berlinite (AlPO4) (P3221): theory against experiment

Static dielectric constant. Measurements give 4.48 (single crystal, along c, clamped (constant strain)), 4.73 (berlinite, along a, unclamped), 4.55 (in the basal plane, two-terminal capacitance) and 4.6 (single crystal, along a, clamped (constant strain)). Calculations give 4.641 with PBEsol.

Shear modulus. In the lab it is 33 GPa (berlinite, single crystal, 298 K, isotropic average). Calculations give 33 GPa with r²SCAN+rVV10.

Volume. In the lab it is 12.88 Å³/atom (298 K, diffraction) and 12.89 Å³/atom (diffraction). Calculations give 13.7 Å³/atom with PET-OMat-S (machine-learned potential), 12.88 Å³/atom with rSCAN, 13.78 Å³/atom with SevenNet-l3i5 (machine-learned potential), 12.55 Å³/atom with r²SCAN+rVV10, 13.78 Å³/atom with SevenNet-0 (machine-learned potential), 12.59 Å³/atom with PBE+D3(BJ), 12.9 Å³/atom with the RPA on the volume (on r²SCAN's orbitals) and 13.2 Å³/atom with PBEsol.